{"compound": "zinc-blende GaP", "space_group": "F-43m", "method": "DFT (PBE)", "arithmetic mean of the Voigt and Reuss shear moduli [GPa]": 51.28, "Young's modulus (Voigt–Reuss–Hill average) [GPa]": 125.2, "single-crystal elastic constant C11 [GPa]": 123.1, "single-crystal elastic constant C12 [GPa]": 50.49, "single-crystal elastic constant C44 [GPa]": 64.64, "experimental value": "shear modulus = 55.3 GPa (isotropic average of measured elastic constants), Young's modulus = 140 GPa, C11 = 140.5 GPa (cubic), C12 = 62.03 GPa, C44 = 70.33 GPa (single crystal, 300 K)"}
{"compound": "CdSn2Se2Te", "space_group": "C2/c", "system": "C2 order with 56% unlike pairs", "method": "PET-OMat-S (machine-learned potential)", "arithmetic mean of the Voigt and Reuss shear moduli [GPa]": 18.81, "Young's modulus (Voigt–Reuss–Hill average) [GPa]": 47.49, "maximum zone-centre vibrational frequency of the computational cell [cm-1]": 149.5, "configurational energy (Imm2 ordering taken as zero) [meV/atom]": -7.132, "Voigt-Reuss-Hill Poisson ratio ν_VRH": 0.263, "longitudinal wave velocity of the polycrystalline aggregate [km/s]": 3.081}
{"compound": "RbGeI3", "space_group": "Pm-3m", "method": "PET-OMAD-S (machine-learned potential)", "arithmetic mean of the Voigt and Reuss shear moduli [GPa]": 12.05, "Young's modulus (Voigt–Reuss–Hill average) [GPa]": 30.03, "single-crystal elastic constant C11 [GPa]": 49.67, "single-crystal elastic constant C12 [GPa]": 4.74, "single-crystal elastic constant C44 [GPa]": 7.73, "Voigt-Reuss-Hill Poisson ratio ν_VRH": 0.246}
{"compound": "W3MoSe4Te4", "space_group": "Cm", "method": "MACE-MPA-0+D3(BJ) (machine-learned potential)", "arithmetic mean of the Voigt and Reuss shear moduli [GPa]": 31.21, "Young's modulus (Voigt–Reuss–Hill average) [GPa]": 79.09, "Voigt-Reuss-Hill Poisson ratio ν_VRH": 0.267}
{"compound": "In2BSbAs2", "space_group": "Imm2", "method": "DFT (PBEsol)", "arithmetic mean of the Voigt and Reuss shear moduli [GPa]": 35.96, "Young's modulus (Voigt–Reuss–Hill average) [GPa]": 90.87, "Voigt-Reuss-Hill Poisson ratio ν_VRH": 0.263, "calculated Vickers hardness (empirical relation) [GPa]": 5.430, "longitudinal wave velocity of the polycrystalline aggregate [km/s]": 4.379, "vt (polycrystal) [km/s]": 2.482}
{"compound": "Be2InN2Cl", "space_group": "P-6m2", "method": "SevenNet-l3i5+D3(BJ) (machine-learned potential)", "arithmetic mean of the Voigt and Reuss shear moduli [GPa]": 75.07, "Young's modulus (Voigt–Reuss–Hill average) [GPa]": 199.1, "single-crystal elastic constant C11 [GPa]": 346.9, "single-crystal elastic constant C12 [GPa]": 139.2, "single-crystal elastic constant C13 [GPa]": 77.83, "single-crystal elastic constant C33 [GPa]": 436.2}
{"compound": "TiWRuNi", "space_group": "P4mm", "method": "PET-OMat-S (machine-learned potential)", "arithmetic mean of the Voigt and Reuss shear moduli [GPa]": 76.45, "Young's modulus (Voigt–Reuss–Hill average) [GPa]": 204.2, "single-crystal elastic constant C11 [GPa]": 288.1, "single-crystal elastic constant C12 [GPa]": 189.7, "single-crystal elastic constant C13 [GPa]": 166.6, "single-crystal elastic constant C33 [GPa]": 255.0}
{"compound": "In2AsSb", "space_group": "P-4m2", "method": "DFT (PBEsol)", "remark": "doubtful: the k-mesh, or the interpolation on it, may be too coarse", "arithmetic mean of the Voigt and Reuss shear moduli [GPa]": 20.94, "Young's modulus (Voigt–Reuss–Hill average) [GPa]": 54.96, "single-crystal elastic constant C11 [GPa]": 79.02, "single-crystal elastic constant C12 [GPa]": 28.84, "Voigt-Reuss-Hill Poisson ratio ν_VRH": 0.312, "calculated Vickers hardness (empirical relation) [GPa]": 3.162}
{"compound": "SnSi5", "space_group": "P3m1", "method": "PET-OMat-S (machine-learned potential)", "arithmetic mean of the Voigt and Reuss shear moduli [GPa]": 47.51, "Young's modulus (Voigt–Reuss–Hill average) [GPa]": 117.3, "single-crystal elastic constant C11 [GPa]": 142.2, "single-crystal elastic constant C12 [GPa]": 40.72, "single-crystal elastic constant C13 [GPa]": 35.00, "single-crystal elastic constant C33 [GPa]": 156.8}
{"compound": "Cs2AgInI6", "space_group": "P4/mmm", "method": "PET-OMAD-S (machine-learned potential)", "arithmetic mean of the Voigt and Reuss shear moduli [GPa]": 9.23, "Young's modulus (Voigt–Reuss–Hill average) [GPa]": 24.03, "single-crystal elastic constant C11 [GPa]": 40.42, "single-crystal elastic constant C12 [GPa]": 10.81, "single-crystal elastic constant C13 [GPa]": 10.88, "single-crystal elastic constant C33 [GPa]": 35.67}
{"compound": "TiC", "space_group": "F-43m", "system": "in the SnC lattice", "method": "PET-OMat-S (machine-learned potential)", "arithmetic mean of the Voigt and Reuss shear moduli [GPa]": 43.06, "Young's modulus (Voigt–Reuss–Hill average) [GPa]": 106.3, "single-crystal elastic constant C11 [GPa]": 119.5, "single-crystal elastic constant C12 [GPa]": 40.39, "single-crystal elastic constant C44 [GPa]": 45.56, "experimental value": "unstrained TiC (Fm-3m): Young's modulus = 462 GPa (298 K, average value); unstrained TiC (cubic, Fm-3m): shear modulus = 182 GPa (polycrystal, 293 K)"}
{"compound": "Al4PAs2Sb", "space_group": "I-42m", "method": "GFN1-xTB (tight binding)", "arithmetic mean of the Voigt and Reuss shear moduli [GPa]": 28.86, "Young's modulus (Voigt–Reuss–Hill average) [GPa]": 76.16, "single-crystal elastic constant C11 [GPa]": 94.39, "single-crystal elastic constant C12 [GPa]": 57.71, "single-crystal elastic constant C13 [GPa]": 58.82, "single-crystal elastic constant C33 [GPa]": 93.36}